DFT results

Experiment gives SrRuO3 (orthorhombic distorted perovskite (GdFeO3 type), Pnma) at ambient pressure a saturation moment per atom of 0.28 μB (high-field magnetization). Within DFT (PBEsol), cubic SRO (Pm-3m, cubic) (at a pressure of 5 GPa) (remark: doubtful) is found to have a net spin moment of 0.24 Bohr magnetons per atom.